Aluminum-site silicon (SiAl) (next to 3 As and 1 Sb) in Al3PAsSb in P3m1 (8.33% Si doping) was studied in HSE06 hybrid DFT, where its theoretical widest gap near the Fermi level equals 0.457 eV and its theoretical gap between filled and empty levels equals 0.000 eV. When undoped Sb2Te3 (rhombohedral, R-3m) is measured, the band gap is 0.3 eV. Within HSE06 hybrid DFT, Se substituting for Te (3-fold site) in rhombohedral Sb2Te3 in R-3m (1 in 21) is found to have a theoretical widest gap near the Fermi level of 0.554 eV and a theoretical gap between filled and empty levels of 0.554 eV. Cadmium-site silver (AgCd) (site 2 of 2) in CdHgZnS3 in P3m1 (16.7% Ag doping) was studied in r2SCAN meta-GGA, where its theoretical widest gap near the Fermi level equals 0.769 eV and its theoretical gap between filled and empty levels equals 0.000 eV. Li2GaAlTe4 in I-4 was studied in PBE0@PBE, where its theoretical widest gap near the Fermi level equals 3.051 eV and its theoretical gap between filled and empty levels equals 3.051 eV. In experiments on Al2S3 (wurtzite), the band gap is 4.1 eV (298 K). Within HSE06@PBE, aluminum sulfide (Al2S3) in R-3c is found to have a theoretical widest gap near the Fermi level of 3.413 eV and a theoretical gap between filled and empty levels of 3.413 eV. Within DFT (PBE), N substituting for O (site 3 of 5) in In2PO5 in P-1 (1 in 20) is found to have a theoretical widest gap near the Fermi level of 0.893 eV and a theoretical gap between filled and empty levels of 0.370 eV. In the lab, WMoS2Se2 (alloy, P63/mmc) shows an optical gap of 1.74 eV (nanostructure, UV-Vis absorbance). A neutral molybdenum-on-selenium antisite defect (MoSe) in WMoS2Se2 in P-6m2 (supercell size: 24 atoms) was studied in HSE06 hybrid DFT, where its theoretical widest gap near the Fermi level equals 0.776 eV, its theoretical gap between filled and empty levels equals 0.776 eV, its net spin moment of the cell equals 2 μB and its largest spin moment on one atom equals 2.048 μB. Experimentally, Si0.5Ge0.5 (alloy, amorphous) has an optical gap of 1.43 eV (film, hydrogenated a-Si,Ge:H, about 50 at.% Ge, magnetron sputtered, Tauc plot). Silicon-site aluminum (AlSi) (next to 4 Si) in ordered Si0.5Ge0.5 in P-6m2 (1 out of 36) was studied in r2SCAN meta-GGA, where its theoretical widest gap near the Fermi level equals 0.380 eV and its theoretical gap between filled and empty levels equals 0.000 eV. Tin-site bismuth (BiSn) in Ge3Sn2SiN8 in R-3m (1 out of 4) was studied in r²SCAN+SOC, where its theoretical widest gap near the Fermi level equals 0.251 eV and its theoretical gap between filled and empty levels equals 0.000 eV. A neutral sulfur vacancy (VS) (next to 2 Cd and 2 Mg) in MgCd5S3Te3 in Pm (supercell size: 24 atoms) was studied in DFT (PBEsol), where its theoretical widest gap near the Fermi level equals 0.984 eV and its theoretical gap between filled and empty levels equals 0.984 eV. Within vdW-DF2, silver-site gold (AuAg) in silver nitrite (AgNO2) in Imm2 (1 out of 8) is found to have a theoretical widest gap near the Fermi level of 1.128 eV and a theoretical gap between filled and empty levels of 1.128 eV. As measured, Ga5P4As (alloy, F-43m) has a band gap of 2.2 eV (300 K). Within PBE+D3, Ga5P4As in I-4 is found to have a theoretical widest gap near the Fermi level of 1.347 eV and a theoretical gap between filled and empty levels of 1.347 eV.